Computed values

Formula  Symmetry  Functional  Rigidity modulus [GPa]  Elastic modulus (E) [GPa]  Poisson's ratio ν  D_calc [g/cm^3]  Hydrostatic bulk modulus [GPa]  Universal anisotropy index A^U  measured
VTiLa2N5  Cmc2_1  r2SCAN meta-GGA  63.2  165  0.31  6.04  139  0.79  -
VInSr2O6  Fm-3m  r2SCAN meta-GGA  83.0  214  0.29  5.75  167  0.07  -
ZrDy2S5  Pnma  r2SCAN meta-GGA  49.2  125  0.27  5.90  91.3  0.10  -
V2PbO6  Pnma  r2SCAN meta-GGA  38.1  99.0  0.30  5.89  74.5  0.96  density 5.88 g/cm³, bulk modulus 86.1 GPa (synchrotron powder X-ray diffraction under pressure in neon)